PBE run on BaHf₂O₆Sr in P4/mmm, under biaxial strain of +0.8% in the (001) plane finished: computed smallest valence-to-conduction band gap at the same k-point = 3.842 eV
PBEsol run on HfO₆Sr₂Zr in I4/m, in the Sr₂HfTiO₆ lattice finished: nearest-neighbor distance averaged over all atoms = 2.115 Å, avg. NN distance at the Zr site (6 neighbors) = 2.040 Å
GFN1-xTB (tight binding) run on PbSe in Cmcm (remark: doubtful: it relaxed to a cell whose proportions differ from the given one's by over 8%) finished: frequency of the lowest Γ-point optical mode (negative values denote imaginary frequencies) = 25.59 cm-1
PET-OMat-S (machine-learned potential) run on CoCu₂Ni₂ in R-3m, under biaxial strain of -0.5% in the (0001) plane finished: E_strain = 0.641 meV atom⁻¹, ⟨σ∥⟩ (tension positive) = -1.865 GPa
r2SCAN run on ordered ZnS₀.₅Se₀.₅ in Cm, under biaxial strain of +1% in the (100) plane finished: orientationally averaged effective hole mass (harmonic average) = 0.344 mₑ
HSE06@PBE run on B1 FRb, under biaxial strain of -3% in the (110) plane finished: computed smallest valence-to-conduction band gap at the same k-point = 7.741 eV [lab value: unstrained FRb (Fm-3m): band gap = 10.3 eV]
PBEsol run on F₉Lu₂Y in P-3m1 finished: single-crystal elastic constant C44 = 23.07 GPa
SevenNet-l3i5 (machine-learned potential) run on FeB-type HfSi, strained +4.5% in shear between [001] and [010] finished: E_strain = 6.574 meV atom⁻¹, shear stress = 2.726 GPa
LDA run on Na₂Pt in P6₃/mmc, under biaxial strain of +1.5% in the (10-10) plane finished: E_strain = 1.500 meV atom⁻¹, ⟨σ∥⟩ (tension positive) = 0.899 GPa
PBE run on La₃Ni₄Si₄ in Immm, under biaxial strain of -1% in the (001) plane finished: D(E) averaged from about 0.4 eV below to about 0.4 eV above EF = 0.785 states/eV per atom
PBEsol run on ferroelectric LiTaO3 in R3c, +2.4% biaxial strain in the (0001) plane, other dimensions held (remark: without LO-TO splitting) finished: maximum zone-center phonon frequency (no LO-TO splitting) = 889 cm-1
MACE-MPA-0 (machine-learned potential) run on spinel MgRh2O4 in Fd-3m finished: atomic volume = 11.6 A^3/atom [lab value: volume = 11.08 Å³/atom (diffraction)]
LDA run on Al₃As₂Sb in P3m1 finished: atomic volume = 24.3 A^3/atom
LDA run on Cd₄HgS₄Se in I-4m2 finished: density = 5.803 g cm⁻³, nearest-neighbor distance averaged over all atoms = 2.506 Å, a-axis lattice constant = 4.116 Å, c-axis lattice parameter = 28.96 Å, avg. NN distance at the Hg site (4 neighbors) = 2.515 Å
PBE run on AlAsGaSb in Pmm2 finished: ΔHf = -0.26 eV/atom
MACE-MPA-0 (machine-learned potential) run on cubic perovskite BaBiO₃ finished: ΔHf = -1.96 eV/atom
PET-OMat-S (machine-learned potential) run on BInN₂ in P3m1 finished: frequency of the lowest Γ-point optical mode (negative values denote imaginary frequencies) = 166.6 cm-1
PBE run on half-Heusler FeSbTa in F-43m finished: frequency of the lowest Γ-point optical mode (negative values denote imaginary frequencies) = 175.6 cm-1
MACE-MPA-0 (machine-learned potential) run on Y2Pt2BiSb in R3m (remark: without LO-TO splitting) finished: maximum zone-center phonon frequency (no LO-TO splitting) = 163 cm-1
PBE+D3 run on In2GaAlS6 in P-6m2 finished: average electron effective mass = 0.09 mₑ
PBEsol+D3(BJ) run on ordered Cd₀.₇₅Zn₀.₂₅S in P-43m finished: atomic volume = 22.6 A^3/atom
SevenNet-0 (machine-learned potential) run on As₂EuPdPt in P4/nmm, +3% equibiaxial strain in (001), other strain components zero finished: E_strain = 20.55 meV atom⁻¹, ⟨σ∥⟩ (tension positive) = 5.054 GPa
PBE run on Heusler Ag₂InLi, uniaxial strain ∥ [111]: +2%, transverse dimensions constant finished: D(E) averaged from about 0.2 eV below to about 0.2 eV above EF = 0.292 states/eV per atom, average electron speed at the Fermi level = 11.96 10⁵ m/s, E_strain = 2.430 meV atom⁻¹, σ (uniaxial, tension positive) = 2.125 GPa
PBE run on AsLiMn in P4/nmm finished: net spin moment = 0.54 μ_B/atom